Computed values

At the HSE06 level, β-NbPt₃ shows a formation energy of -0.81 eV/atom.
At the SCAN level, double perovskite La₂MgTiO₆ shows a formation energy of -3.62 eV/atom.
At the rVV10 level, NaSmP₂S₆ in P2₁/c shows a formation energy of -0.97 eV/atom.
Measurements on CdGeAs2 (I-42d) find a formation enthalpy of -64.8 kJ/mol, or -0.168 eV/atom. According to rev-vdW-DF2, chalcopyrite CdGeAs2 in I-42d has a formation energy of -0.07 eV/atom.
Measurements on ScB2 (P6/mmm) find a formation enthalpy of -0.915 eV/atom (298 K). According to MACE-MPA-0 (a learned potential that was trained on PBE), at its own relaxed structure and not DFT's, AlB2-type ScB₂ has a formation energy of -0.86 eV/atom.
According to LAK, Hg₃Se₂Br₂ in C2/m has a formation energy of -0.33 eV/atom.
According to HSE06, jeppeite (K₂Ti₆O₁₃) in C2/m has a formation energy of -3.07 eV/atom.
When Pd3Pb (Pm-3m) is measured, the formation enthalpy is -118 kJ/mol (give or take 0.032, by direct synthesis calorimetry). According to PET-OMat (a learned potential that was trained on PBE), at its own relaxed structure and not DFT's, Cu3Au-type Pd₃Pb has a formation energy of -0.29 eV/atom.
At the r2SCAN level, monoclinic Fe₄Al₁₃ shows a formation energy of -0.22 eV/atom.
In experiments on Cr5Si3 (I4/mcm), the formation enthalpy is -0.347 eV/atom (298 K). According to vdW-DF-cx, W5Si3-type Cr₅Si₃ has a formation energy of -0.32 eV/atom.
According to optB86b-vdW, InPS₄ in I4̄ has a formation energy of -0.39 eV/atom.
In the lab, Hg2SO4 (P2/c) shows a formation enthalpy of -740 kJ/mol, or -1.1 eV/atom (298.15 K, CODATA evaluation of measurements). At the revPBE+D3 level, Hg₂SO₄ in P2/c shows a formation energy of -0.90 eV/atom.